At the DFT (r2SCAN) level, CoSnSi [F-43m] shows a theoretical density of 7.16 g/cm³, a ΔE vs. competing phases of 334 meV atom⁻¹, an atomisation energy per atom of 4.20 eV atom⁻¹ and a DOS at the Fermi level of 0.41 per eV per atom. According to a fit to the RPA's screening (on r2SCAN's bands), In7GeIrO8 [F-43m] has a screening parameter μ of 1.31 Å⁻¹. According to DFT (r2SCAN), Tm5Rh4Ge10 [P4/mbm, No. 127] (remark: 4f moments left out) has a net magnetic moment μ of 0.00 μB/atom. According to r2SCAN, from the optical spectrum, TiNb3C4 [Cmmm, No. 65] has a plasma frequency of the conduction electrons of 6.43 eV. At the DFT (r2SCAN) level, Y2CoSn6 [Cmmm, No. 65] shows a net magnetic moment μ of 0.00 μB/atom. According to DFT (r2SCAN), Sc4As3Se [Cmmm, No. 65] has a theoretical density of 4.91 g/cm³, a ΔE vs. competing phases of 1 meV atom⁻¹, an atomisation energy per atom of 5.10 eV atom⁻¹ and a DOS at the Fermi level of 0.24 per eV per atom. According to DFT (r2SCAN), Ca3Hg [Pnma, No. 62] has a rigidity modulus of 11 GPa and a Young's modulus of elasticity of 28 GPa. According to PBE0, scandium aluminate perovskite (remark: without LO-TO splitting) has a highest optical phonon frequency at Γ of 733 cm^-1. At the r2SCAN+rVV10 level, MgSn2As2 [R-3m, No. 166] shows a Drude plasma frequency for E ∥ a of 3.88 eV, a b-axis plasma energy ħω_p of 3.88 eV, a c-axis plasma frequency of 3.34 eV and a plasma frequency maximized over polarization directions of 3.88 eV. At the DFT (r2SCAN) level, Tl3GeTe3 [P-1, No. 2] shows a bulk modulus of 15 GPa. At the r2SCAN+rVV10 level, Th4Ge3S [R-3m, No. 166] shows a net magnetic moment μ of 0.00 μB/atom. According to rev-vdW-DF2, SrCuSF [P4/nmm, No. 129] has an average volume per atom of 16.7 Å^3/atom. When it is measured, the volume is 16.94 Å³/atom (diffraction).